BiSbTe4 in #12 was studied in DFT-PBE, where its volume equals 34.3 Å³ per atom. Within DFT-r2SCAN, La2RuAlO6 in P4/mmm (at 3 GPa) is found to have a net magnetic moment of 0.10 μB per atom. Within rev-vdW-DF2, ZnSiF6 in P4/mmm is found to have a volume of 14.6 Å³ per atom. Within AM05+U, GaCuSSe in #9 (-1.2% biaxial strain in the (100) plane) is found to have a theoretical band gap of 1.23 eV. Experimentally, unstrained GaCuSSe (I-42d) has a band gap of 2.08 eV (experimental value quoted from Samanta).